Computed values

spinel In<sub>2</sub>O<sub>4</sub>Zn by r2SCAN → mass per unit volume 6.71 g cm⁻³, decomposition energy (negative if stable) 33 meV per atom, cohesive energy of the solid 4.28 eV/atom
tetragonal Be<sub>2</sub>C<sub>4</sub>Si<sub>3</sub> (space group P-4m2, No. 115) by r2SCAN → atomic volume 9.1 Å^3/atom
Sc2O3 (space group Pna21) by r2SCAN → static ε<sub>r</sub> 18.6; vs measured: Sc2O3 (Ia-3): static permittivity = 14.5
orthorhombic Ga<sub>2</sub>Se<sub>2</sub>Te (space group Imm2, No. 44) by HSE06+D3 → atomic volume 25.6 Å^3/atom; vs measured: Ga2Se2Te (I41md): volume = 28.26 Å³/atom (diffraction)
monoclinic CuGeO<sub>4</sub>PbTl (space group P2<sub>1</sub>/c, No. 14), temperature: 300 by HSE06 → c-axis lattice thermal conductivity at 300 K from the Boltzmann transport equation with HSE06 0.28 W/(m K)
(0001) rhombohedral Pt<sub>3</sub>Rb<sub>4</sub>S<sub>5</sub> surface (space group R-3, No. 148) by r2SCAN → specific surface energy 0.11 J m-2
trigonal Ag<sub>9</sub>Ba (space group P-31m, No. 162) by r2SCAN → magnetization M 0.00 μB per atom
tetragonal BeP<sub>2</sub> (space group I-42d, No. 122) by HSE06 → atomic volume 17.2 Å^3/atom
Mn4Rh3O14 (space group P42/mnm) by r2SCAN+U (remark: the magnetic order is undecided) → maximum on-site magnetic moment 2.61 Bohr magnetons, net magnetization 0.17 T, absolute value of the spin polarization at E<sub>F</sub> 71 %, energy of the lowest non-ferromagnetic order relative to the ferromagnetic state -2.9 meV per magnetic atom
tetragonal Ag<sub>2</sub>AlBSe<sub>4</sub> (space group I-4, No. 82) by a thermal average over PBEsol's bands (fitted to HSE06's) → HSE06 conductivity effective mass of electrons 0.174 m0
rhombohedral AgBaCrO<sub>6</sub>Te (space group R3, No. 146) by r2SCAN → mass per unit volume 7.05 g cm⁻³, cohesive energy of the solid 4.45 eV/atom
rhombohedral Al<sub>3</sub>LaSi<sub>3</sub> (space group R-3, No. 148) by HSEsol → magnetization M 0.00 μB per atom
Ti5B4C3 (space group P-3m1) by r2SCAN → magnetization M 0.00 μB per atom
(211) cubic IrK<sub>2</sub>O<sub>6</sub>V surface (space group Fm-3m, No. 225) by r2SCAN → specific surface energy 0.52 J m-2
(310) orthorhombic La<sub>2</sub>O<sub>7</sub>Si<sub>2</sub> surface (space group Pnma, No. 62) by r2SCAN → specific surface energy 1.03 J m-2
(101) orthorhombic IrOsRe<sub>2</sub> surface (space group Pmm2, No. 25) by r2SCAN → specific surface energy 3.76 J m-2
chalcopyrite AlCuTe<sub>2</sub> by HSE06+D3, of the electrons alone, at long wavelengths → Δn 0.008, index of refraction 2.777; vs measured: refractive index = 3.3 (chalcopyrite)
Rb3Na2Hg9 (space group Immm) by r2SCAN → mass per unit volume 7.97 g cm⁻³, decomposition energy (negative if stable) 18 meV per atom, cohesive energy of the solid 0.88 eV/atom, DOS at the Fermi level 0.44 per eV per atom
Pt5Si3 (space group Pbam) by r2SCAN → heat of formation -0.55 eV/atom
Li2HgSiTe4 (space group I-42m), temperature: 600, bands: hse06, carriers: electrons, doping: 19 by phonons at Γ and the response to a field (r2SCAN+rVV10) → static dielectric constant ε<sub>s</sub> (AMSET input) 12.2, effective POP energy 12 meV
trigonal Co<sub>2</sub>MoTe<sub>6</sub> (space group P-31m, No. 162) by r2SCAN → magnetization M 0.00 μB per atom
hexagonal PbPt (space group P6<sub>3</sub>/mmc, No. 194) by r2SCAN → mass per unit volume 14.97 g cm⁻³, decomposition energy (negative if stable) -59 meV per atom, cohesive energy of the solid 4.56 eV/atom, DOS at the Fermi level 0.47 per eV per atom
rhombohedral SbSn<sub>2</sub> (space group R-3m, No. 166) by r2SCAN → magnetization M 0.00 μB per atom
tetragonal CoFe<sub>3</sub>O<sub>16</sub>Rh<sub>8</sub> (space group P-4m2, No. 115), gap: HSE06, wavelength: 496, thickness: 200 by r2SCAN+U with independent particles and HSE06's gap, at long wavelengths → zero-frequency IPA refractive index n(0) 2.63, independent-particle birefringence Δn in the long-wavelength limit 0.056